Computed values

## MgLi2SiS4 (I-42m, no. 121)
HSE06 hybrid DFT results
electron band mass: 0.51 m_e

## Ti2VAu (Ama2, no. 40)
DFT (PBEsol) results
bulk elastic modulus: 172 GPa

## TiNi4Zn2Ge (Immm, no. 71)
r2SCAN meta-GGA results
D_calc: 8.302 g/cm3
average nearest-neighbor distance: 2.487 Å
a: 5.813 Å
b-axis lattice constant: 5.996 Å
c: 11.16 Å

## GaInPAs (I-4m2)
optB88-vdW results
heat of formation: -0.3 eV atom⁻¹

## ordered Ge1.5Si1.5C2 (R3m, no. 160)
MS-PBEl results
remark: doubtful: it includes the strain energy of another functional's geometry
heat of formation: 0.6 eV atom⁻¹

## ordered In0.25Al0.75P (Amm2, no. 38), +2% biaxial strain in the (100) plane
HSE06 hybrid DFT results
theoretical minimum direct band gap: 2.048 eV

## Al4SnC2Se (P-6m2, no. 187), on the lattice of Sc4SnC2Se
DFT (PBEsol) results
mean density of states in a window of roughly ±0.2 eV centred on EF: 0.203 states/eV per atom

## Ta2Sn2S7Se (P3m1, no. 156), at 1 GPa
HISS results
theoretical band gap: 0.0 eV

## Li2CdSTe (P3m1)
DFT (PBEsol) results
volume per atom: 22 Å^3/atom

## Mn2Ni5Si (Pbam)
MACE-MPA-0 (machine-learned potential) results
volume per atom: 12 Å^3/atom

## Ag3Co3Al (R3m, no. 160)
DFT (PBEsol) results
heat of formation: 0.2 eV atom⁻¹

## GeSeTe, sheet, -0.5% biaxial strain in its plane
PBEsol+SOC results
mean density of states in a window of roughly ±0.2 eV centred on EF: 0.652 states/eV per atom

## Ba2MgS2Br2 (I4/mmm, no. 139), +3.6% biaxial strain in the (001) plane
r2SCAN meta-GGA results
E_strained − E_unstrained: 18.53 meV/atom
avg. in-plane stress (+ = tension): 2.683 GPa

## HfFe6Ir (P4/mmm, no. 123), on the lattice of VFe6Ir
DFT (PBEsol) results
theoretical band gap: 0.0 eV

## C6HF5O (Cc, no. 9)
HSE06+D3(BJ) results
theoretical minimum direct band gap: 4.351 eV

## WTi2SiC4 (P3m1, no. 156)
r2SCAN meta-GGA results
mean density of states in a window of roughly ±0.2 eV centred on EF: 0.302 states/eV per atom

## TaCo7 (Fm-3m)
HSE06 hybrid DFT results
largest single-site spin moment (m_max): 1.887 Bohr magnetons

## Fe2TeS6 (P4_2/mnm, no. 136), at 5 GPa
rSCAN results
theoretical band gap: 0.0 eV

## BaIn2 (P6/mmm)
DFT (PBEsol) results
heat of formation: -0.5 eV atom⁻¹

## Mg4Cd2STe5 (P3m1)
r2SCAN meta-GGA results
theoretical band gap: 0.2 eV

## CoGeOS (P4/nmm)
DFT-LDA results
mean density of states in a window of roughly ±0.2 eV centred on EF: 0.467 states/eV per atom

## ordered Hf0.75Ti0.25P (P-3m1, no. 164)
r2SCAN meta-GGA results
theoretical band gap: 0.0 eV

## Ru2AgCu5 (P3m1, no. 156)
vdW-DF-C09 results
remark: doubtful: it includes the strain energy of another functional's geometry
heat of formation: 0.3 eV atom⁻¹

## HfTa2VC3 (R3m, no. 160), +2% biaxial strain in the (0001) plane
r2SCAN meta-GGA results
mean density of states in a window of roughly ±0.2 eV centred on EF: 0.642 states/eV per atom
E_strained − E_unstrained: 11.42 meV/atom
avg. in-plane stress (+ = tension): 7.538 GPa

## MgTi2Pt4Zn (R-3m, no. 166)
PET-OMat-S (machine-learned potential) results
heat of formation: -0.8 eV atom⁻¹

## Y2Co5As2 (P4/mmm, no. 123)
HSEsol results
theoretical band gap: 0.0 eV

## La2Sc4P2S (Cm)
HSE06 hybrid DFT results
theoretical band gap: 0.0 eV

## V3B4 (Immm, no. 71)
r2SCAN-L results
volume per atom: 8 Å^3/atom
experimental value: volume 8.52 Å³/atom (diffraction)

## Fe3Al2Si (P-3m1, no. 164), +2% biaxial strain in the (0001) plane, other dimensions held
SevenNet-l3i5 (machine-learned potential) results
E_strained − E_unstrained: 14.83 meV/atom
avg. in-plane stress (+ = tension): 10.03 GPa

## Ge5SSe3Te (R3m)
DFT (PBEsol) results
heat of formation: -0.2 eV atom⁻¹

## InMoIr2 (P4/mmm, no. 123)
DFT (PBEsol) results
remark: without LO-TO splitting
maximum zone-center phonon frequency (no LO-TO splitting): 250 cm⁻¹

## WSTe (Aem2, no. 39), on the lattice of HfSTe
HSE06 hybrid DFT results
theoretical band gap: 0.0 eV